Simulation summary

| Crystal | Space group | System | Functional | Remark | Result | measured |
|---|---|---|---|---|---|---|
| CaScIn6 | P4/mmm | - | PBEsol | - | mean atomic volume 23.4 Å³/atom | - |
| RbKNaSb | P6_3mc | - | r²SCAN | - | ΔH_f -0.57 eV atom⁻¹ | - |
| In2AlSb3 | Cmcm | - | r²SCAN | doubtful: it relaxed to a cell whose proportions differ from the given one's by over 8% | mean atomic volume 26.7 Å³/atom | - |
| TiTa4Re5 | P4/mmm | - | LAK | - | density of electronic states g(E) within roughly 0.2 eV on either side of the Fermi level 0.438 states/eV per atom | - |
| FePt4PdP | P4/mmm | - | r²SCAN | - | ΔH_f -0.40 eV atom⁻¹ | - |
| BaCuSeF | P4/nmm | on the lattice of BaCuTeF | PBEsol | doubtful | one-third of the trace of the high-frequency dielectric tensor 6.484; isotropically averaged refractive index n(λ → ∞) 2.546 | - |
| CsMg3CdBi3 | Pmm2 | - | MACE-MPA-0 (machine-learned potential) | - | lowest optical-branch frequency at the BZ center (negative for an imaginary mode) 27.82 cm-1 | - |
| Mg5PbSSe5 | R3 | on the lattice of Mg5HgSSe5 | PBEsol | - | effective mass of electrons 0.31 m0 | - |
| Mo3RuIrPt | Amm2 | +1.2% uniaxial strain along [001] | PBEsol | - | mean atomic volume 14.7 Å³/atom | - |
| SrIn5O8 | F-43m | - | vdW-DF-cx | doubtful: it includes the strain energy of another functional's geometry | ΔH_f -1.85 eV atom⁻¹ | - |
| Y4SnPTe2 | Cmmm | P2/m order with 62% unlike pairs | r²SCAN+SOC | - | density of electronic states g(E) within roughly 0.4 eV on either side of the Fermi level 0.330 states/eV per atom | - |
| TiMn2S6 | C2/m | - | rev-vdW-DF2 | - | mean atomic volume 18.1 Å³/atom | - |
| 8H-ZnS | P6_3mc | +2.4% biaxial strain in the (11-20) plane | Stillinger-Weber (force field) | - | strain-induced change in total energy 6.707 meV per atom; ⟨σ_∥⟩ (tension positive) 2.276 GPa | - |
| hexagonal Gd2O3 | P-3m1 | +1% biaxial strain in the (10-10) plane | rigid-ion Morse (force field) | - | mean atomic volume 14.9 Å³/atom | unstrained Gd2O3 (Ia-3): volume 15.70 Å³/atom (diffraction) |
| Hf3ZrC2 | Pm | - | PBEsol | - | density of electronic states g(E) within roughly 0.2 eV on either side of the Fermi level 0.518 states/eV per atom | - |
| CS2 | P4_2/mnm | +0.75% biaxial strain in the (001) plane | r²SCAN+rVV10 | doubtful | effective mass of electrons 1.13 m0 | - |
| Cs2Mg2Zn6As3P3 | Fmm2 | Fmm2 order with 47% unlike pairs | r²SCAN | - | relative energy vs. the C2 ordering with 73% heteroatomic pairs 3.358 meV per atom | - |
| V6RhGa | Pm-3 | - | PET-OMAD-S (machine-learned potential) | - | longitudinal wave velocity of the polycrystalline aggregate 6.212 km/s; speed of sound (shear waves, polycrystal) 3.212 km/s; θ_D^el 453.8 K | - |
| Fe3As2O8 | P-1 | - | HSE06 | - | total magnetic moment per atom 0.92 μ_B/atom | - |
| Ti2Pd3NiGe3 | Amm2 | -2.25% biaxial strain in the (001) plane | LDA | - | density of electronic states g(E) within roughly 0.2 eV on either side of the Fermi level 0.947 states/eV per atom | - |
| Mg2SeTe | Pmc2_1 | Pm order with 67% unlike pairs | HSE06 | - | mean atomic volume 29.8 Å³/atom | - |
| Ga4N3P | R3m | - | WC | - | mean atomic volume 13.4 Å³/atom | - |
| Cr2Co3Ir3 | Fmmm | +2.25% uniaxial strain along [100] | SOGGA | doubtful | density of electronic states g(E) within roughly 0.2 eV on either side of the Fermi level 0.988 states/eV per atom; spin polarisation in the vicinity of the Fermi level 31.89 %; largest on-site spin moment 1.654 μ_B | - |
| Co4PtAl3 | P4mm | - | AM05 | doubtful: it includes the strain energy of another functional's geometry | ΔH_f -0.30 eV atom⁻¹ | - |
| Co6Al | R-3 | at 6 GPa | MEAM (force field) | - | mean atomic volume 11.3 Å³/atom | - |
| IrAg2Cu2Al5 | Cm | - | r²SCAN+rVV10 | - | computed band gap 0.00 eV | - |
| RbAu2PSe4 | I222 | +1.5% biaxial strain in the (001) plane | HSE06 | - | unit cell dimension a 6.533 Å; unit cell dimension b 8.654 Å; cell parameter along the c axis 8.914 Å; mass density 5.445 g cm⁻³; average nearest-neighbor distance ⟨d_NN⟩ 2.464 Å; shortest Se nearest-neighbour distance 2.237 Å | - |
| LaAlGa2O6 | R-3 | - | PBEsol | - | mass density 5.386 g cm⁻³; average nearest-neighbor distance ⟨d_NN⟩ 1.970 Å; unit cell dimension a 5.034 Å; cell parameter along the c axis 16.92 Å; average Ga-site bond length (3 nearest neighbors) 1.918 Å | - |
| Lu2O2Cl5 | Cmmm | on the lattice of U2O2Cl5 | HSE06 | - | computed band gap 0.00 eV | - |
| YMn3Ga9 | C2/m | +3% uniaxial strain along [001] | PBEsol | - | unit cell dimension a 5.072 Å; unit cell dimension b 12.32 Å; cell parameter along the c axis 6.820 Å; mass density 7.419 g cm⁻³; average nearest-neighbor distance ⟨d_NN⟩ 2.562 Å; shortest Mn nearest-neighbour distance 2.482 Å | - |
| Cs2GeCl5Br | I4mm | - | HSE06 | - | ΔH_f -1.46 eV atom⁻¹ | - |
| Ba2Au3Pb4As | P-4m2 | - | PET-MAD-S 1.6 (machine-learned potential) | without LO-TO splitting | top zone-centre optical mode 129 cm-1 | - |